DFT results

SnSi2Ge3 (space group P3m1)
functional: DFT-r2SCAN
volume: 23.7 Å³ per atom

HgZn7Se7S (space group Pm)
functional: SevenNet-l3i5 (machine-learned potential)
volume: 24.1 Å³ per atom

SrCaAsH (space group Pmmm)
functional: MACE-MPA-0 (machine-learned potential)
volume: 24.1 Å³ per atom

InAlO3 (space group C2/m)
functional: PW91
volume: 11.4 Å³ per atom

Fe2CoPd (space group P4/mmm)
functional: DFT-PBE
volume: 12.7 Å³ per atom

W2Mo (space group Fmmm)
functional: PET-OMAD-S (machine-learned potential)
volume: 15.6 Å³ per atom

hexagonal Gd2O3
functional: DFT-PBEsol
volume: 13.9 Å³ per atom
experiment: Gd2O3 (Ia-3): volume = 15.80 Å³/atom (293 K, diffraction)

WS2 (space group P63/mmc)
functional: SevenNet-l3i5+D3(BJ) (machine-learned potential)
volume: 17.5 Å³ per atom
experiment: volume = 17.68 Å³/atom (diffraction)

CdHgSeTe (space group P3m1)
functional: DFT-PBE
volume: 33.3 Å³ per atom

CsBiF6 (space group R-3)
functional: DFT-PBE
volume: 20.8 Å³ per atom
experiment: volume = 18.78 Å³/atom (diffraction)

Si7C (space group Cm)
functional: PET-OMAD-S (machine-learned potential)
volume: 17.6 Å³ per atom

Au3Al2GaTe6 (space group Cm)
functional: PET-MAD-S 1.6 (machine-learned potential)
volume: 30.7 Å³ per atom

Mg2Ag4SiGeTe8 (space group C2)
functional: DFT (LDA)
volume: 29.9 Å³ per atom

Si5C2Ge3 (space group Cm)
functional: DFT-PBEsol
volume: 16.0 Å³ per atom

Cd2Zn2Se3S (space group Fmm2)
functional: DFT-PBEsol
volume: 24.3 Å³ per atom

TiTaAlC (space group P-3m1)
functional: DFT-PBE
volume: 14.2 Å³ per atom

Ni2GeSi (space group P21/m)
functional: optB88-vdW
volume: 13.2 Å³ per atom

GaSb
functional: DFT-PBEsol
volume: 28.6 Å³ per atom

alumotantite (AlTaO4)
functional: PET-MAD-S 1.6 (machine-learned potential)
volume: 10.0 Å³ per atom
experiment: volume = 10.06 Å³/atom (diffraction)

B20 CoGe (space group P213)
functional: DFT-PBEsol
volume: 12.0 Å³ per atom

orthorhombic SrSnO3 (space group Pnma)
functional: CHGNet 0.3.0 (machine-learned potential)
volume: 13.8 Å³ per atom
experiment: volume = 13.13 Å³/atom (diffraction)

vacancy-ordered double perovskite Rb2TiCl6
functional: DFT-PBEsol
volume: 26.7 Å³ per atom
experiment: volume = 27.13 Å³/atom (diffraction)

HfRhSi (space group P-62m)
functional: DFT-r2SCAN
volume: 15.6 Å³ per atom

zinc-blende InAs (space group F-43m)
functional: DFT (LDA)
volume: 27.8 Å³ per atom
experiment: volume = 27.79 Å³/atom (diffraction)

Nb2Sn2S5Se3 (space group Cm)
functional: DFT (LDA)
volume: 22.1 Å³ per atom

La3Pt3In2Ga (space group Amm2)
functional: DFT-PBEsol
volume: 22.5 Å³ per atom

SrPbHfTiO6 (space group I-4)
functional: LDA+U
volume: 12.5 Å³ per atom

CaFe2PAs (space group I4mm)
functional: DFT-PBE
volume: 15.5 Å³ per atom

SnGe3 (space group P-3m1)
functional: PET-OMat-S (machine-learned potential)
volume: 27.0 Å³ per atom

ZrTiGeSi3 (space group C2)
functional: PET-OMat-S (machine-learned potential)
volume: 16.0 Å³ per atom

SnGe3Se2Te2 (space group Cm)
functional: PET-OMat-S (machine-learned potential)
volume: 27.4 Å³ per atom

MgZnSiO4 (space group C2/m)
functional: rigid-ion Morse (force field)
volume: 10.6 Å³ per atom